| crystal | symmetry | case | functional | remark | result | observed |
|---|---|---|---|---|---|---|
| Sn2S3Se | Pmn21 | sheet, 2 layers | r2SCAN+D3(BJ) | doubtful | EA 5.18 eV | - |
| zinc-blende AlAs(110) slab | - | t_film = 8.1 Å | GGA-PBEsol | doubtful: it includes the strain energy of another functional's geometry | surface energy 0.79 J m-2 | - |
| HfNiGeSi | P21/m | (010) surface, 5.5 Å film | LDA | doubtful: it includes the strain energy of another functional's geometry | surface energy 2.02 J m-2 | - |
| ordered W0.5Mo0.5Se2 | Pm | freestanding sheet, number of layers: 1 | HSE06@PBE | - | E_vac − E_VBM 5.34 eV | - |
| rock-salt KCl(001) slab | Fm-3m | t_film = 12.4 Å | PBE0@PBE | - | calculated energy band gap 7.03 eV | bulk KCl (rock-salt, Fm-3m): band gap = 8.5 eV (approximate) |
| RuCuAl2 | Cmme | - | r²SCAN | - | calculated energy band gap 0.00 eV | - |
| monoclinic Nb6C5 | C2/m | - | GGA-PBEsol | - | formation energy -0.72 eV atom⁻¹ | - |
| cubic perovskite BaTiO3 | - | - | r²SCAN | - | mean atomic volume 12.7 Å³/atom | volume = 13.14 Å³/atom (298 K, diffraction) |
| AlSb | F-43m | (110) surface, 6.6 Å film | GGA-PBE | - | surface energy 0.57 J m-2 | - |
| Pt2GeSi | P21 | (001) surface, 10.9 Å film | GGA-PBEsol | - | density of states N(E) averaged over approximately EF ± 0.2 eV 0.381 states/eV per atom | - |
| wurtzite SiC(10-10) slab | - | H-terminated 8.0 Å slab | PBE+rVV10L | - | EA 2.06 eV | - |
| 2H-MoTe2 | P63/mmc | Fe substituting for Mo, under +2% of biaxial strain in the (0001) plane, 1 in 8 | vdW-DF-cx | - | net spin magnetisation per cell 2 Bohr magnetons; largest single-site spin moment (m_max) 1.917 Bohr magnetons | - |
| RuCo6(001) slab | C2/m | t_film = 5.5 Å | GGA-PBEsol | - | average nearest-neighbor distance 2.388 Å; geometric slab thickness excluding atomic radii 4.493 Å; minimum nearest-neighbour distance 2.378 Å | - |
| Ag5HgSn2 | Pm | indium-for-tin substitution (In_{Sn}) (site 1 of 2), 1/8 substitution | GGA-PBEsol | - | substitution energy -0.20 eV | - |
| BiSbSe3 | R3m | freestanding sheet, number of layers: 1 | HSEsol | - | calculated minimum direct band gap 1.445 eV | - |
| wurtzite SnC(11-20) slab | - | H-terminated 7.1 Å slab | GGA-PBEsol | - | nucleus-to-nucleus film thickness excluding hydrogen atoms 5.322 Å; d_min (non-H atoms only) 2.158 Å | - |
| TiNbSi4 | P21/m | - | SevenNet-0 (machine-learned potential) | - | bulk modulus B0 147 GPa | - |
| phenacite-type Ge3N4(0001) slab | - | t_film = 6.2 Å | PET-OMat-S (machine-learned potential) | - | surface energy 1.88 J m-2 | - |
| Hg2Zn3SeTe4 | Imm2 | - | LDA | - | mean atomic volume 28.4 Å³/atom | - |
| CdCl2 | R-3m | freestanding sheet, number of layers: 1 | r2SCAN+D4 | - | EA 3.66 eV | - |
| In2S2Se(100) slab | C2 | t_film = 9.9 Å | r2SCAN+D3(BJ) | - | EA 4.94 eV | - |
| Co5PdNi4 | P3m1 | iron-for-nickel substitution (Fe_{Ni}) (site 2 of 4), 8.33% Fe-doped | GGA-PBEsol | - | a-axis lattice constant 2.502 Å; c-axis lattice parameter 20.13 Å; mean dopant-site bond length (CN = 12) 2.480 Å; relative change in mean atomic volume 0.139 % | - |
| 2H-WS2 | P63/mmc | freestanding sheet, 5-layer-thick film | GGA-PBEsol | - | E_vac − E_VBM 5.21 eV | WS2 (R3m): ionisation energy = 5.74 eV (film, 1 layer) |
| rock-salt CaO(001) slab | - | t_film = 14.5 Å | LDA | - | EA 1.02 eV | CaO (Fm-3m): electron affinity = 0.8 eV (approximate) |